Formula  Symmetry  System  Functional  Average volume per atom [Å3/atom]  measured
La₅AgPb₃  P6₃/mcm, No. 193  +1.6% biaxial strain in the (10-10) plane  r2SCAN meta-GGA  33  -
Sb₂FeAlO₆  C2/m, No. 12  -  PET-OMat-S (machine-learned potential)  12  -
PbCdTe2  R3m  -  SevenNet-l3i5 (machine-learned potential)  42  -
MnCoP  P-62m  +1.2% biaxial strain in the (0001) plane  PET-OMat-S (machine-learned potential)  11  unstrained MnCoP (Pnma): volume 11.64 Å³/atom (diffraction)
In₂NbSbO₈  Cm, No. 8  -  MACE-MPA-0 (machine-learned potential)  15  -
Ge₃Si  P3m1, No. 156  -2.25% biaxial strain in the (0001) plane  r2SCAN meta-GGA  21  -
digallium pentatelluride  I4/m, No. 87  -  GGA-PBE  33  -
graphite (carbon)  P6₃/mmc, No. 194  -  vdW-DF  9  volume 8.82 Å³/atom (diffraction)
TiVO₄  I4̄m2, No. 119  started as Pmn21  MACE-MPA-0 (machine-learned potential)  12  -
CuAu-ordered copper indium sulfide  P4̄m2, No. 115  -2% uniaxial strain along [100]  GGA-PBE  22  unstrained CuInS2 (I-42d): volume 21.04 Å³/atom (diffraction)
TaNbO₅  Pmn2₁, No. 31  +0.5% uniaxial strain along [010]  MACE-MPA-0 (machine-learned potential)  14  -
In₂TeS  Fmmm, No. 69  +1% biaxial strain in the (010) plane  r2SCAN meta-GGA  31  -